DFT results

| Formula | Space group | Case | Method | V/N [Å³/atom] | expt. |
|---|---|---|---|---|---|
| Mg4TeS3 | Cm | - | r²SCAN | 25.1 | - |
| K₂Cu₂SeTe | No. 187 | - | r²SCAN | 26.5 | - |
| K₂CaZnSTe₂ | No. 8 | - | r²SCAN | 33.5 | - |
| ordered LiCl₀.₅Br₀.₅ | No. 122 | - | PBEsol | 22.2 | - |
| thallium vanadium oxide Tl₃VO₄ | No. 44 | -1.5% uniaxial strain along [100] | PBEsol | 19.1 | - |
| La2In3Sn | Cm | - | PET-OMAD-S (machine-learned potential) | 27.6 | - |
| HBr phase III | - | at 1.5 GPa | HSE06+D3 | 20.3 | HBr (Cmc21) at ambient pressure: volume 23.36 Å³/atom (diffraction) |
| yttrium vanadium bismuth oxide Y₂VBiO₈ | No. 119 | - | PET-OMAD-S (machine-learned potential) | 14.3 | - |
| ZnCdSSe | No. 8 | at 0.5 GPa | PBEsol | 23.3 | - |
| LaZrPO6 | P312 | - | MACE-MPA-0 (machine-learned potential) | 13.0 | - |
| IrCuIn2 | Pmmm | - | PET-MAD-S 1.6 (machine-learned potential) | 16.6 | - |
| cadmium tin zinc telluride CdSnZn₂Te₄ | No. 82 | -1.5% uniaxial strain along [001] | r2SCAN+D3(BJ)-ATM | 33.5 | - |
| Ru₃Ni intermetallic | No. 25 | - | LDA | 12.5 | - |
| zirconium tin oxide ZrSnO₄ | No. 65 | at 8 GPa | optB88-vdW | 12.3 | - |
| CaBiO₂I | No. 63 | - | PBEsol | 21.0 | - |
| potassium rubidium silver antimonide KRb₂Ag₃Sb₂ | No. 166 | - | r²SCAN | 33.4 | - |
| gold tantalum sulfide Au₃TaS₄ | No. 215 | - | r²SCAN | 26.1 | - |
| indium aluminum sulfide InAlS₃ | No. 9 | - | r2SCAN+SOC | 24.4 | - |
| Sn₂Si₃C₄Ge | No. 160 | at 6 GPa | HSE06 | 13.8 | - |
| ordered ZnS₀.₂₅Se₀.₇₅ | No. 156 | - | PET-OMat-S (machine-learned potential) | 22.8 | - |
| CsKScInCl₆ | No. 146 | - | r²SCAN | 32.0 | - |
| ordered SiS₁.₅Se₀.₅ | No. 1 | - | r2SCAN+D3(BJ) | 25.3 | - |
| magnesium cadmium copper oxide MgCdCu₄O₆ | No. 25 | - | LDA | 10.5 | - |
| LaCu₂Sn₃ intermetallic | No. 191 | - | PBEsol | 22.0 | - |